{"formula": "InScN₂", "sg": "R-3m", "xc": "PBEsol0", "theoretical direct band gap [eV]": 4.101}
{"formula": "AlB5P6", "sg": "Cm", "xc": "GFN1-xTB (tight binding)", "theoretical direct band gap [eV]": 1.714}
{"formula": "TlCl", "sg": "Fm-3m", "case": "+1.5% uniaxial strain along [001]", "xc": "DFT (PBEsol)", "theoretical direct band gap [eV]": 2.440, "experiment": "unstrained TlCl (Pm-3m): smallest direct gap 3.42 eV"}
{"formula": "Hf₂Si₃C₅", "sg": "P3m1", "case": "+3% biaxial strain in the (11-20) plane, other dimensions held", "xc": "HSE06@PBE", "theoretical direct band gap [eV]": 1.948}
{"formula": "W2Mo2S3Se5", "sg": "P3m1", "xc": "HSE06@PBE", "theoretical direct band gap [eV]": 1.655}
{"formula": "As₂S₂Te", "sg": "I4₁md", "xc": "r2SCAN+D3(BJ)", "theoretical direct band gap [eV]": 1.668}
{"formula": "In₂SeS", "case": "sheet, -1.2% biaxial strain in its plane", "xc": "DFT (PBE)", "theoretical direct band gap [eV]": 1.968}
{"formula": "GeSi2N4", "sg": "Imma", "case": "+1.6% biaxial strain in the (001) plane", "xc": "DFT (PBEsol)", "theoretical direct band gap [eV]": 1.800}
{"formula": "AuAgO", "sg": "Cmme", "case": "+2.4% uniaxial strain along [100]", "xc": "PBE0@PBE", "theoretical direct band gap [eV]": 2.445}
{"formula": "CdZnSnO4", "sg": "Imma", "xc": "HSE06@PBE", "theoretical direct band gap [eV]": 2.057}
{"formula": "wurtzite AlSb", "sg": "P63mc", "xc": "GW (G₀W₀@PBEsol)", "theoretical direct band gap [eV]": 1.609, "experiment": "AlSb (F-43m): smallest direct gap 2.2 eV"}
{"formula": "GaInAl2O6", "sg": "P-3m1", "xc": "DFT (PBEsol)", "theoretical direct band gap [eV]": 2.756}
{"formula": "Sn₂K₂Se₅", "sg": "C2/c", "case": "at 3 GPa", "xc": "DFT-LDA", "theoretical direct band gap [eV]": 0.732}
{"formula": "LiNbCl6", "case": "sheet", "xc": "HSE06@PBE", "theoretical direct band gap [eV]": 3.866}
{"formula": "beta-Hg₃K₂Ge₂S₈", "case": "+1.5% uniaxial strain along [100]", "xc": "HSE06@PBE", "theoretical direct band gap [eV]": 3.034}
{"formula": "TaSbO₅", "sg": "I4mm", "xc": "rSCAN", "theoretical direct band gap [eV]": 2.421}
{"formula": "SnSi₂O₆", "sg": "C222", "xc": "DFT (PBEsol)", "theoretical direct band gap [eV]": 3.276}
{"formula": "HfSiC2", "sg": "P63mc", "xc": "HSE06 hybrid DFT", "theoretical direct band gap [eV]": 1.712}
{"formula": "MgPb₂F₆", "sg": "P-3m1", "case": "on the lattice of Ca2MgF6", "xc": "DFT-LDA", "theoretical direct band gap [eV]": 4.434}
{"formula": "ThTe₂I₂", "case": "sheet", "xc": "HSE06 hybrid DFT", "theoretical direct band gap [eV]": 2.254}
{"formula": "B1 KCl", "xc": "DFT-LDA", "theoretical direct band gap [eV]": 5.098, "experiment": "band gap 8.7 eV"}
{"formula": "InGa₂N₃", "sg": "R3", "case": "+1.6% uniaxial strain along [0001], other dimensions held", "xc": "HSE06@PBE", "theoretical direct band gap [eV]": 1.778}
{"formula": "YLaO₃", "sg": "P3m1", "case": "on the lattice of LaScO3", "xc": "r2SCAN meta-GGA", "theoretical direct band gap [eV]": 4.930}
{"formula": "BiSeI", "sg": "Pnma", "case": "on the lattice of BiSI", "xc": "r2SCAN+rVV10", "theoretical direct band gap [eV]": 1.801, "experiment": "BiSeI (Pnma): smallest direct gap 1.39 eV (film, room-temperature photoluminescence peak)"}
{"formula": "SnMgS₂", "sg": "P4/nmm", "case": "at 2 GPa", "xc": "rVV10", "theoretical direct band gap [eV]": 1.149}
{"formula": "Ti3Pt3Ge2Si", "sg": "P3m1", "xc": "HSE06 hybrid DFT", "theoretical direct band gap [eV]": 2.192}
{"formula": "Mo₂SeTe₃", "sg": "P3m1", "xc": "HSE06@PBE", "theoretical direct band gap [eV]": 1.370}
{"formula": "Zn₂MgO₃", "sg": "P6₃mc", "case": "+2.4% uniaxial strain along [1-100], other dimensions held", "xc": "DFT (PBEsol)", "theoretical direct band gap [eV]": 1.221, "experiment": "Zn2MgO3 (alloy, P63mc): band gap 3.99 eV (film, optical transmission)"}
{"formula": "CdZnSSe", "sg": "P3m1", "case": "+0.5% biaxial strain in the (0001) plane", "xc": "HSE06@PBE", "theoretical direct band gap [eV]": 1.994, "experiment": "Cd0.5Zn0.5S0.5Se0.5 (wurtzite, P63mc): band gap 2.43 eV (film, 300 K, optical transmission)"}
{"formula": "BiTlTe₂", "sg": "R-3m", "xc": "PBE0@PBE", "theoretical direct band gap [eV]": 1.201}
{"formula": "Ta₂O₅", "sg": "Pmm2", "case": "+2% biaxial strain in the (001) plane, other dimensions held", "xc": "r2SCAN meta-GGA", "theoretical direct band gap [eV]": 2.927, "experiment": "unstrained Ta2O5 (Amm2): band gap 4.0 eV (powder, diffuse reflectance)"}
{"formula": "rutile TiO2", "sg": "P42/mnm", "xc": "GW (G₀W₀@PBE)", "theoretical direct band gap [eV]": 3.200, "experiment": "smallest direct gap 3.2 eV (rutile)"}